Simulation summary

* rhombohedral NbInCs4Br12 (R-3m): HSE06@PBE calculated band gap 2.05 eV
* rhombohedral MoW (R-3m): vdW-DF2 average DOS within approximately ±0.4 eV of the Fermi level 0.621 states/eV per atom, ΔE vs. Cmmm order -2.076 meV atom⁻¹
* HfZr2NbO8 (P-4m2), -1% biaxial strain in the (110) plane: PBEsol cell parameter a 3.556 Å, c lattice constant 10.12 Å, density ρ 7.552 g/cm3, ⟨d_NN⟩ 2.063 Å, min. Zr–1NN distance 2.072 Å, longest Zr bond length in the first coordination shell 2.074 Å
* tetragonal Zr2GaAgO6 (P4/mmm): MACE-MPA-0 (machine-learned potential) frequency of the lowest Γ-point optical mode (negative values denote imaginary frequencies) -207.7 1/cm
* Ag2BiSn (P-6m2): PBE ΔE_f 0.13 eV/atom
* Si3C2Ge (Cm): PBEsol min. C–1NN distance 1.873 Å, longest C bond length in the first coordination shell 2.096 Å
* CsCl-type ZnAg: PBEsol (remark: doubtful) K_0 116 GPa
* Rb2PbO3 (Cmcm): PBEsol electron effective mass m* 0.42 m0
* rutile SnO2 (P42/mnm): PBE calculated band gap 0.21 eV [experiment: band gap = 3.6 eV (300 K, optical)]
* MgZnO2 (R-3m), -4.5% biaxial strain in the (0001) plane: MACE-MPA-0 (machine-learned potential) cell volume per atom 9.3 Å³/atom
* MgZnS2 (P-4m2): PBEsol calculated E_g (direct) 2.548 eV
* SrAl2PbO6 (P4/mmm): PBE ΔE_f -2.20 eV/atom